PBEsol gives CsCdSb (P4/nmm) a volume per atom of 35 Å³/atom.
PBEsol predicts that 4H-SiC (started as P63mc (form 1)) has a volume per atom of 10 Å³/atom. In the lab, SiC (27-layer polytype, R3m) shows a volume of 10.34 Å³/atom (diffraction).
MACE-MPA-0 (machine-learned potential) gives trigonal Al2CS (P3m1) (-0.8% biaxial strain in the (11-20) plane) a volume per atom of 15 Å³/atom.
PET-MAD-S 1.6 (machine-learned potential) gives orthorhombic Li2PbIn (Cmcm) a volume per atom of 21 Å³/atom.
LDA predicts that monoclinic RuPdNi2Ge4 (Pm) has a volume per atom of 14 Å³/atom.
PBE+U predicts that hexagonal Ni2Ga2O5 (P63/mmc) has a volume per atom of 11 Å³/atom.
PBE predicts that orthorhombic LiAg3Pd2H4 (Amm2) has a volume per atom of 11 Å³/atom.
PBEsol predicts that monoclinic CoPdNi2Si8 (Cm) (at 6 GPa) has a volume per atom of 13 Å³/atom.
PET-OMat-S (machine-learned potential) gives RhCu2Al6 (C2/m) (at 10 GPa) a volume per atom of 15 Å³/atom.
PET-OMat-S (machine-learned potential) predicts that Cu2Sc2S3Se (C2) has a volume per atom of 22 Å³/atom.
PBEsol gives tetragonal Hf2AgCd (P4mm) a volume per atom of 20 Å³/atom.
PET-OMat-S (machine-learned potential) gives TaNiGeSi (Pmn21) a volume per atom of 15 Å³/atom.